Calculated properties

With GGA-PBEsol, we obtain for rhombohedral Ge4Si3 (space group R3m, rhombohedral) a mean electron mass of 0.25 electron masses.

Calculations on trigonal InGaPSb (space group P3m1, trigonal) (at the lattice parameters of InGaAsSb) with GGA-PBEsol (remark: without LO-TO splitting) yield a top optical phonon of 304 cm⁻¹.

With CHGNet 0.3.0 (machine-learned potential), we obtain for tetragonal KNaPbN2 (space group P-4m2, tetragonal) (+1.5% [110] uniaxial strain) a volume of 21.0 Å³ per atom.

With PBE+D3(BJ), we obtain for monoclinic ScTaBi2Cl2 (space group P2/m, monoclinic) a density of states within about 0.2 eV of the Fermi level of 0.504 states/eV per atom.

In the lab, BN (P-6m2) shows an optical gap of 6.04 eV (deep-UV cryogenic micro-photoluminescence of the exciton). With GW (G0W0@PBE), we obtain for hexagonal boron nitride (space group P-6m2, hexagonal) a calculated band gap of 5.82 eV.

With GGA-PBEsol, we obtain for YRe2SiC (space group Cmcm) (+4.5% shear strain between [001] and [010]) a density of states within about 0.2 eV of the Fermi level of 0.413 states/eV per atom, an energy relative to the unstrained cell of 7.495 meV/atom and a shear stress of 3.633 GPa.

Calculations on a two-dimensional (2D) nanosheet of WSeTe (both in-plane lattice constants changed by -1.2%) with GGA-PBEsol yield an ionization potential of 4.79 eV.

Calculations on tetragonal cobalt(II) oxide (space group P42/mmc, tetragonal) (at the lattice parameters of PdO) with HSE06 hybrid DFT yield a net moment of 1.50 μB per atom.